{"formula": "Be2CdZn3Se6", "sg": "P3m1", "xc": "DFT-r2SCAN", "volume [Å³/atom]": 21.8}
{"formula": "CaAg2Se2", "sg": "P-3m1", "xc": "DFT-PBEsol", "theoretical smallest direct gap [eV]": 0.481}
{"formula": "BaPtCu", "sg": "P-6m2", "case": "at the lattice parameters of BaPtZn", "xc": "DFT-r2SCAN", "density of states within about 0.2 eV of the Fermi level [states/eV per atom]": 0.369, "mean Fermi velocity [10⁵ m/s]": 6.445, "Drude plasma energy (mean over directions) [eV]": 3.939, "Drude plasma energy (in the basal plane) [eV]": 4.463, "Drude plasma energy (along c) [eV]": 2.593, "resistivity times mean free path, ρλ (mean over directions) [10⁻¹⁶ Ω m²]": 20.71}
{"formula": "SiO2", "sg": "Pnma", "xc": "DFT-PBEsol", "lowest optical phonon at the zone centre (negative if imaginary) [cm⁻¹]": 96.04}
{"formula": "TiNiSi4", "sg": "P4/mmm", "case": "+1.6% equibiaxial strain in (100)", "xc": "DFT-r2SCAN", "volume [Å³/atom]": 14.9}
{"formula": "RuCuGa2", "sg": "P4/mmm", "case": "on the lattice of RuIrGa2", "xc": "DFT-r2SCAN", "remark": "doubtful", "mean Fermi velocity [10⁵ m/s]": 6.056}
{"formula": "HfCuAl", "sg": "P-6m2", "xc": "optB88-vdW", "density of states within about 0.2 eV of the Fermi level [states/eV per atom]": 0.581}
{"formula": "GeSn2S3Se3", "sg": "R3", "xc": "DFT (LDA)", "remark": "doubtful", "hole mass (harmonic mean over directions) [m_e]": 0.529}
{"formula": "MgNbCu4", "sg": "F-43m", "xc": "PET-MAD-S 1.6 (machine-learned potential)", "longitudinal speed of sound in a polycrystal [km/s]": 5.364, "transverse speed of sound in a polycrystal [km/s]": 2.800, "elastic Debye temperature [K]": 391.1}
{"formula": "Zn2Hg2SeS3", "sg": "P1", "xc": "DFT-r2SCAN", "mean electron mass [m_e]": 0.15}
{"formula": "Zr3Te", "sg": "Pm-3n", "xc": "DFT-PBEsol", "density of states within about 0.2 eV of the Fermi level [states/eV per atom]": 1.286, "shear modulus (Hill average) [GPa]": 32.97, "Young's modulus (Hill average) [GPa]": 89.88, "elastic constant C11 [GPa]": 197.5, "elastic constant C12 [GPa]": 65.42, "elastic constant C44 [GPa]": 19.88}
{"formula": "ZnAl2SnN4", "sg": "I-4", "xc": "revPBE0", "theoretical smallest direct gap [eV]": 3.743}
{"formula": "delafossite PtCoO2", "case": "under +1.5% shear between [1-100] and [11-20]", "xc": "DFT-PBEsol", "density of states within about 0.2 eV of the Fermi level [states/eV per atom]": 0.177, "mean Fermi velocity [10⁵ m/s]": 6.194, "Drude plasma energy (mean over directions) [eV]": 4.614, "resistivity times mean free path, ρλ (mean over directions) [10⁻¹⁶ Ω m²]": 20.81, "energy relative to the unstrained cell [meV/atom]": 0.715, "shear stress [GPa]": 1.558}
{"formula": "GeC", "sg": "P42/mnm", "xc": "rev-vdW-DF2", "theoretical band gap [eV]": 2.06}
{"formula": "LaLuCu2O2Te2", "sg": "P4mm", "xc": "TASK", "remark": "doubtful", "mean electron mass [m_e]": 0.46}
{"formula": "BeCdGeS3O", "sg": "P1", "case": "+2% equibiaxial strain in (010)", "xc": "DFT-PBEsol", "remark": "without LO-TO splitting", "top optical phonon [cm-1]": 772}
{"formula": "Ca2CdIn", "sg": "P4/mmm", "xc": "DFT (LDA)", "remark": "doubtful: it includes the strain energy of another functional's geometry", "energy of formation [eV/atom]": -0.46}
{"formula": "Ni2In-type Zr2Al", "xc": "DFT (LDA)", "energy of formation [eV/atom]": -0.38}
{"formula": "Cd2Zn3STe4", "sg": "R3m", "xc": "DFT-HSE06", "mean electron mass [m_e]": 0.15}
{"formula": "HfTi2GeO8", "sg": "Imm2", "xc": "DFT-r2SCAN", "volume [Å³/atom]": 10.7}
{"formula": "Co3PtN", "sg": "Pm-3m", "xc": "DFT-HSE06", "density of states within about 0.2 eV of the Fermi level [states/eV per atom]": 0.199, "spin polarisation near the Fermi level [%]": -55.51, "elastic constant C11 [GPa]": 105.4, "elastic constant C12 [GPa]": 131.5, "elastic constant C44 [GPa]": 64.93, "largest spin moment on one atom [μB]": 2.034}
{"formula": "Ba2PdAuP2", "sg": "Amm2", "xc": "DFT-PBEsol", "volume [Å³/atom]": 24.2}
{"formula": "In2Al2P3As", "sg": "R3m", "xc": "PBEsol+SOC", "volume [Å³/atom]": 23.4}
{"formula": "Co2PtNiAlSi", "sg": "I212121", "case": "-0.5% equibiaxial strain in (100)", "xc": "SG4", "volume [Å³/atom]": 13.2}
{"formula": "Ta2CSe2", "sg": "C2/m", "xc": "HSE06+D3(BJ)", "theoretical band gap [eV]": 0.00}
{"formula": "La3AgN3", "sg": "P4/mmm", "xc": "PET-OMat-S (machine-learned potential)", "volume [Å³/atom]": 18.8}
{"formula": "c-BAs", "case": "uniaxial [001] strain of +2%", "xc": "evGW0@r2SCAN", "theoretical band gap [eV]": 1.85, "experimental value": "unstrained BAs (cubic (zinc blende), F-43m): band gap = 1.82 eV (single crystal, 300 K, UV-visible absorption)"}
{"formula": "SbSO", "sg": "I4/mmm", "case": "-1% uniaxial strain along [110]", "xc": "DFT-PBEsol", "density of states within about 0.2 eV of the Fermi level [states/eV per atom]": 0.094, "energy relative to the unstrained cell [meV/atom]": 1.013, "uniaxial stress, positive in tension [GPa]": -1.974}
{"formula": "NaMoTl2F6", "sg": "Fm-3m", "case": "+2% biaxial (111) strain at constant perpendicular cell length", "xc": "DD-r2SCANH", "net moment [μB/atom]": 0.30}
{"formula": "HfZr2SiC4", "sg": "P3m1", "xc": "DFT-r2SCAN", "volume [Å³/atom]": 14.8}
{"formula": "MgCu2HfTe4", "sg": "I-42m", "case": "-3% equibiaxial strain in (001)", "xc": "DFT-PBEsol", "remark": "doubtful", "mean electronic relative permittivity": 10.66, "long-wavelength refractive index (mean over directions)": 3.266}
{"formula": "Si7Ge9", "sg": "P3m1", "case": "uniaxial [0001] strain of +2.4%", "xc": "GFN1-xTB (tight binding)", "remark": "without LO-TO splitting", "top optical phonon [cm-1]": 433}